{"formula": "InNb₆Te₃Se₅", "sg": "P6̄", "xc": "r2SCAN", "D(EF) [per eV per atom]": 0.28}
{"formula": "Zr₄MnNiAs₂", "sg": "Pm", "xc": "r2SCAN", "Zr 4d orbital occupancy per atom": 3.2, "occupied Zr 4d band centre relative to EF [eV]": -1.94, "Mn 3d orbital occupancy per atom": 5.7, "occupied Mn 3d band centre relative to EF [eV]": -2.53, "Ni 3d orbital occupancy per atom": 8.8, "occupied Ni 3d band centre relative to EF [eV]": -2.20}
{"formula": "rhombohedral BiI₃", "sg": "R3̄", "expt.": "density 5.64 g/cm³ (293 K), bulk modulus 11.7 GPa (trigonal BiI3-type (hR24), high-pressure powder XRD)", "xc": "r²SCAN+rVV10", "G [GPa]": 6.9, "Young modulus [GPa]": 17.4, "ν": 0.26, "crystal density [g/cm³]": 5.70, "bulk modulus of elasticity [GPa]": 11.9, "universal anisotropy index A^U": 0.74}
{"formula": "Sc₆Ru₅As", "sg": "Immm", "xc": "r2SCAN", "volume-specific absorption cross-section σ_abs/V of a small sphere in H₂O (400–700 nm) [μm²/μm³]": 14, "volume-specific absorption cross-section σ_abs/V of a small sphere in H₂O (700–1350 nm) [μm²/μm³]": 6.2}
{"formula": "Sr₂ScNpO₆", "sg": "P2₁/c", "xc": "r2SCAN", "hull distance [meV per atom]": 0.0, "cohesive energy [eV/atom]": 6.37, "crystal density [g/cm³]": 6.45, "SOC-corrected formation energy [eV/atom]": -3.488}
{"formula": "Y5Ir2Ge", "sg": "I4/mcm", "xc": "r2SCAN", "volume-specific absorption cross-section σ_abs/V of a small sphere in H₂O (400–700 nm) [μm²/μm³]": 16, "volume-specific absorption cross-section σ_abs/V of a small sphere in H₂O (700–1350 nm) [μm²/μm³]": 5.9}
{"formula": "Na₃MgIn₃Br₈", "sg": "R3̄m", "xc": "r²SCAN+rVV10", "average electron effective mass [mₑ]": 0.62}
{"formula": "Y3Ag2Zn9", "sg": "Immm", "xc": "r2SCAN", "mean atomic volume [Å3/atom]": 17.9}